Simulation summary

| compound | symmetry | case | method | remark | result | experimental value |
|---|---|---|---|---|---|---|
| Ge4Si3C | P3m1 | (11-20) surface, 9.4 Å film | PBEsol | - | work function φ 4.58 eV | - |
| manganese(II) telluride | P6_3/mmc, no. 194 | - | LDA | - | density of states N(E) averaged over approximately EF ± 0.4 eV 1.213 states/eV per atom; degree of spin polarisation around EF -36.25 %; largest local magnetic moment (spin contribution) 2.364 μB | MnTe (NiAs type, P63/mmc): ordered moment 5 μB (for Mn) |
| AuCu2Sn3 | P-1, no. 2 | neutral antisite Cu on the Sn sublattice (next to 2 Au and 4 Cu), 24-atom cell, from the pure elements | MACE-MPA-0 (machine-learned potential) | - | formation energy 1.02 eV | - |
| HfZrC2 | R-3m, no. 166 | - | LDA | - | density of states N(E) averaged over approximately EF ± 0.2 eV 0.150 states/eV per atom; mean Fermi velocity ⟨vF⟩ 5.902 10⁵ m/s | - |
| PaSO | F-43m, no. 216 | - | HSE06 | - | calculated band gap 0.00 eV | - |
| Bi4SeS5 | Pm | - | PBE+D3(BJ) | - | directional harmonic mean hole mass ⟨1/mh*⟩⁻¹ 0.293 m₀; G_VRH 23.60 GPa; E_VRH 58.42 GPa; frequency of the highest optical mode at Γ in the computed cell 255.2 cm⁻¹; mixing enthalpy with respect to R-3m Bi2Se3 and R-3m Bi2S3 -2.860 meV per atom | - |
| β-lead(II) fluoride(111) surface | - | 13.6 Å film | PBEsol | - | E_vac − E_CBM 2.39 eV | - |
| indium(III) antimonide(110) surface | - | 14.1 Å film | PBE | - | E_vac − E_CBM 4.11 eV | electron affinity 4.59 eV (single crystal, (110) face, photoelectric threshold minus gap) |
| rhodium metal(311) surface | - | 12.5 Å film | PET-OMAD-S (machine-learned potential) | - | specific surface energy 2.66 J/m² | - |
| rhombohedral dichromium triselenide | - | Sn dopant on a Cr site (site 1 of 3), 25% Sn | PBE | - | a-axis lattice constant 6.612 Å; unit cell dimension c 17.94 Å; average distance from the impurity site to the 6 nearest atoms 2.789 Å; change in average atomic volume 10.37 % | - |
| Sn2SSe | P2_1/m, no. 11 | 2D sheet, 2 layers | GLLB-SC | - | calculated lowest direct bandgap 1.557 eV | - |
| Ga2Al3P4As | Cm | (010) surface, 5.8 Å film | revPBE | - | ionization energy 5.35 eV | - |
| magnesium silicide(111) surface | Fm-3m, no. 225 | 14.6 Å film | PBEsol | - | E_vac − E_CBM 2.95 eV | - |
| Cd3Hg3S3Te2Se | P31m, no. 157 | Al dopant on a Hg site, 1 in 9 | PBE | - | a-axis lattice constant 7.621 Å; unit cell dimension c 7.188 Å; average distance from the impurity site to the 4 nearest atoms 2.508 Å; change in average atomic volume -0.517 % | - |
| TiAuCu2(110) surface | P4/mmm, no. 123 | 8.9 Å film | rVV10 | doubtful: it includes the strain energy of another functional's geometry | specific surface energy 1.42 J/m² | - |
| Sn9Pb3O16 | C222, no. 21 | - | PBE | - | calculated band gap 0.35 eV | - |
| TiFeSb4(100) surface | I422, no. 97 | 13.3 Å film | WC | - | density of states N(E) averaged over approximately EF ± 0.2 eV 0.588 states/eV per atom; degree of spin polarisation around EF -23.03 %; largest local magnetic moment (spin contribution) 2.526 μB | - |
| TaMnGe4 | C2/m, no. 12 | - | PBEsol | - | a-axis lattice constant 8.850 Å; b-axis lattice constant 3.317 Å; unit cell dimension c 6.482 Å; ρ_calc 9.861 g/cm^3; average nearest-neighbor distance ⟨dNN⟩ 2.629 Å; angle β between the conventional lattice vectors a and c 111.3 ° | - |
| Si2CGe(11-20) surface | R3m, no. 160 | 6.8 Å film | PBE+D3(BJ) | - | work function φ 4.64 eV | - |
| D03 Fe3Ga(110) surface | - | 4.0 Å film | PBEsol | - | specific surface energy 2.17 J/m² | - |
| cubic perovskite BZO | - | - | PBE | - | calculated largest gap near EF 3.154 eV; calculated energy of the lowest unoccupied state relative to the highest occupied state 3.154 eV | band gap 5.0 eV (perovskite, powder, optical spectroscopy) |
| AlGaAs2 | P4/mmm, no. 123 | - | PBE | - | ρ_calc 5.347 g/cm^3; average nearest-neighbor distance ⟨dNN⟩ 2.672 Å; mean nearest-neighbour (NN) distance of aluminum for a coordination number of 6 2.675 Å; mean nearest-neighbour (NN) distance of gallium for a coordination number of 6 2.675 Å | - |
| Li2CaSi | P4/mmm, no. 123 | - | PBEsol+D3(BJ) | - | calculated band gap 0.00 eV | - |
| AgCu | P4/nmm, no. 129 | - | r2SCAN | - | calculated band gap 0.00 eV | - |